We ran GGA-PBE on diamond-cubic Ge (Fd-3m) and found that its Voigt–Reuss–Hill shear modulus is 44.05 GPa, its Young's modulus E in the Hill approximation is 106.2 GPa, its elastic constant C11 is 104.4 GPa, its elastic constant C12 is 37.89 GPa, its elastic constant C44 is 53.15 GPa and its ν_VRH is 0.205. Experiment gives Ge (Fd-3m) a shear modulus of 54.8 GPa, a Young's modulus of 128 GPa, a C11 of 128.9 GPa (cubic, single crystal), a C12 of 47.9 GPa (diamond, single crystal), a C44 of 67 GPa (cubic, single crystal, 298 K, adiabatic) and a Poisson's ratio of 0.207 (isotropic average of measured elastic constants).
We ran GGA-PBE on rock-salt germanium(II) selenide (Fm3̄m) and found that its Voigt–Reuss–Hill shear modulus is 43.86 GPa, its Young's modulus E in the Hill approximation is 104.8 GPa, its elastic constant C11 is 157.3 GPa, its elastic constant C12 is 7.31 GPa and its elastic constant C44 is 30.16 GPa.
When TiSi5N8 (R-3m) is calculated with MACE-MPA-0 (machine-learned potential), the Voigt–Reuss–Hill shear modulus is 214.9 GPa, the Young's modulus E in the Hill approximation is 518.4 GPa, the elastic constant C11 is 596.0 GPa, the elastic constant C12 is 143.6 GPa, the elastic constant C13 is 134.8 GPa and the elastic constant C33 is 630.6 GPa.
We ran GGA-PBE on cubic barium diiodide (Fm3̄m) and found that its Voigt–Reuss–Hill shear modulus is 6.70 GPa, its Young's modulus E in the Hill approximation is 17.99 GPa, its elastic constant C11 is 36.49 GPa, its elastic constant C12 is 10.46 GPa and its elastic constant C44 is 4.15 GPa.
We ran CHGNet 0.3.0 (machine-learned potential) on cubic Fe₃Sn (Pm3̄m) (lattice fixed to that of Fe₃Ga) and found that its Voigt–Reuss–Hill shear modulus is 49.39 GPa, its Young's modulus E in the Hill approximation is 135.5 GPa, its elastic constant C11 is 197.0 GPa, its elastic constant C12 is 165.5 GPa, its elastic constant C44 is 101.0 GPa and its ν_VRH is 0.372.
We ran r²SCAN+D4 on zinc-blende ZnTe and found that its Voigt–Reuss–Hill shear modulus is 23.17 GPa, its Young's modulus E in the Hill approximation is 60.29 GPa, its elastic constant C11 is 70.33 GPa, its elastic constant C12 is 40.67 GPa and its elastic constant C44 is 31.24 GPa. In experiments on it, the shear modulus is 23.5 GPa, the Young's modulus is 61.3 GPa (bulk sample, nanoindentation), the C11 is 71.3 GPa (cubic), the C12 is 40.9 GPa (cubic) and the C44 is 30.8 GPa (cubic).
When monoclinic YGa₂AlN₄ (P2/m) is calculated with LDA, the Voigt–Reuss–Hill shear modulus is 110.0 GPa, the Young's modulus E in the Hill approximation is 277.2 GPa, the ν_VRH is 0.261, the longitudinal wave velocity of the polycrystalline aggregate is 7.348 km s⁻¹ and the polycrystalline transverse sound velocity is 4.181 km s⁻¹.
When hexagonal HgMgSe₂ (P6₃mc) is calculated with SevenNet-l3i5+D3(BJ) (machine-learned potential), the Voigt–Reuss–Hill shear modulus is 13.16 GPa, the Young's modulus E in the Hill approximation is 35.98 GPa, the elastic constant C11 is 65.29 GPa, the elastic constant C12 is 40.55 GPa, the elastic constant C13 is 30.60 GPa and the elastic constant C33 is 73.42 GPa.
We ran PET-OMat-S (machine-learned potential) on monoclinic Co₂PtNiGe₈ (C2/m) and found that its Voigt–Reuss–Hill shear modulus is 26.95 GPa, its Young's modulus E in the Hill approximation is 75.17 GPa, its ν_VRH is 0.395, its longitudinal wave velocity of the polycrystalline aggregate is 4.341 km s⁻¹, its polycrystalline transverse sound velocity is 1.812 km s⁻¹ and its θD^el is 241.8 K.
We ran PET-OMat-S (machine-learned potential) on YSc6AlN8 (C2/m) and found that its Voigt–Reuss–Hill shear modulus is 138.1 GPa and its Young's modulus E in the Hill approximation is 333.2 GPa.
We ran r²SCAN+rVV10 on rhombohedral MgCoO₃ (R3̄) and found that its Voigt–Reuss–Hill shear modulus is 96.14 GPa, its Young's modulus E in the Hill approximation is 247.7 GPa, its elastic constant C11 is 351.7 GPa, its elastic constant C12 is 159.7 GPa, its elastic constant C13 is 114.1 GPa and its elastic constant C33 is 292.2 GPa.
We ran PET-OMat-S (machine-learned potential) on tetragonal SnSi₄C₅ (I4̄m2) and found that its Voigt–Reuss–Hill shear modulus is 151.1 GPa, its Young's modulus E in the Hill approximation is 356.7 GPa, its elastic constant C11 is 420.2 GPa, its elastic constant C12 is 21.87 GPa, its elastic constant C13 is 114.3 GPa and its elastic constant C33 is 331.4 GPa.
When CuAu-ordered InGaSb₂ is calculated with MACE-MPA-0 (machine-learned potential), the Voigt–Reuss–Hill shear modulus is 21.03 GPa, the Young's modulus E in the Hill approximation is 54.60 GPa, the elastic constant C11 is 78.92 GPa, the elastic constant C12 is 18.05 GPa, the elastic constant C13 is 37.15 GPa and the elastic constant C33 is 63.53 GPa.
We ran PET-MAD-S 1.6 (machine-learned potential) on monoclinic Ti₂TaNbN₄ (P2/m) and found that its Voigt–Reuss–Hill shear modulus is 127.0 GPa, its Young's modulus E in the Hill approximation is 328.6 GPa, its ν_VRH is 0.293, its longitudinal wave velocity of the polycrystalline aggregate is 7.045 km s⁻¹, its polycrystalline transverse sound velocity is 3.808 km s⁻¹ and its θD^el is 585.6 K.
We ran PET-OMat-S (machine-learned potential) on Lu3Sc5Se (P-62m) and found that its Voigt–Reuss–Hill shear modulus is 29.72 GPa, its Young's modulus E in the Hill approximation is 74.80 GPa, its elastic constant C11 is 86.04 GPa, its elastic constant C12 is 33.95 GPa, its elastic constant C13 is 35.36 GPa and its elastic constant C33 is 83.03 GPa.
We ran PET-OMAD-S+D3(BJ) (machine-learned potential) on trigonal HfZrSn₂S₈ (P3m1) and found that its Voigt–Reuss–Hill shear modulus is 27.81 GPa, its Young's modulus E in the Hill approximation is 69.10 GPa, its elastic constant C11 is 136.1 GPa, its elastic constant C12 is 34.38 GPa, its elastic constant C13 is 14.73 GPa and its elastic constant C33 is 52.10 GPa.